DFT results

At the PET-OMAD-S (machine-learned potential) level, rhombohedral HgZnSeTe (R3m) shows a formation energy of -0.29 eV/atom.
According to r2SCAN meta-GGA, orthorhombic Ta3Ti (Cmmm) has a volume of 17.8 Å³/atom.
At the SCAN level, tetragonal BAl2P2As (I-4m2) shows a hole mass (harmonic mean over directions) of 0.306 m_e, a shear modulus (Hill average) of 62.23 GPa, a Young's modulus (Hill average) of 154.7 GPa, an elastic constant C11 of 188.2 GPa and an elastic constant C12 of 32.24 GPa.
According to GGA-PBE, hexagonal HfC2 (P6/mmm) has a calculated band gap of 0.00 eV.
According to MS2, cubic ScZr3N4 (Pm-3m) (remark: doubtful: it includes the strain energy of another functional's geometry) has an energy of mixing from ZrN and ScN in the Fm-3m structure of -22.67 meV/atom.
At the PET-MAD-S 1.6 (machine-learned potential) level, rhombohedral Y2C (R-3m) (-1% isotropic strain within the (0001) plane) shows a volume of 23.1 Å³/atom. Measurements on unstrained Y2C (R-3m) find a volume of 22.71 Å³/atom (diffraction).
According to GGA-PBEsol, orthorhombic Sr2Si (Pnma) (remark: without LO-TO splitting) has a highest zone-center phonon frequency of 231 cm-1.
According to GGA-PBEsol, GaBAs2 (R3m) (-1.5% uniaxial strain along [0001]) has a volume of 18.0 Å³/atom.